Computed values

## intermetallic Ca$_4$Pt$_2$Pd in R$\bar{3}$m, #166
sX-LDA results
density of states N(E) averaged over approximately E$_F$ ± 0.2 eV: 0.314 states/eV per atom

## U$_3$As$_4$ (uranium arsenide) in I$\bar{4}$3d, #220, neutral carbon in an interstitial position, supercell of 28 atoms, under arsenic-rich conditions
GGA-PBEsol results
E$_{form}$: 1.6 eV

## Sn$_4$Te$_5$ (tin telluride) in P$\bar{3}$m1, #164
HSEsol results
density of states N(E) averaged over approximately E$_F$ ± 0.4 eV: 0.408 states/eV per atom

## Sr3NiIrO6 in R-3c
r²SCAN results
cell parameter a: 9.611 Å
unit cell dimension c: 11.06 Å
measured: a = 9.61, c = 11.165 Å (rhombohedral chain structure (K4CdCl6-type), 100 K, hexagonal setting, neutron powder diffraction)

## W3P2N in R32
WC results
remark: doubtful: it includes the strain energy of another functional's geometry
E$_{mix}$ (ref. WN and WP, both P$\bar{6}$m2): 232.7 meV/atom

## CaCu$_2$O$_3$ (calcium copper oxide) in Pmmn, #59, scandium incorporated on the calcium sublattice, site fraction 1/8
r2SCAN+SOC results
density of states N(E) averaged over approximately E$_F$ ± 0.4 eV: 0.293 states/eV per atom

## MgCd$_3$Zn$_2$O$_6$ (magnesium cadmium zinc oxide) in R3, #146, neutral cadmium vacancy defect, 24-atom cell, μ$_i$ = μ$_i$(pure element)
PBEsol+D3(BJ) results
remark: doubtful: it includes the strain energy of another functional's geometry
E$_{form}$: 5.4 eV

## intermetallic W$_2$CoPt in I4/mmm, #139, (100) facet, 9.4 Å thin film
BLYP results
density of states N(E) averaged over approximately E$_F$ ± 0.2 eV: 0.980 states/eV per atom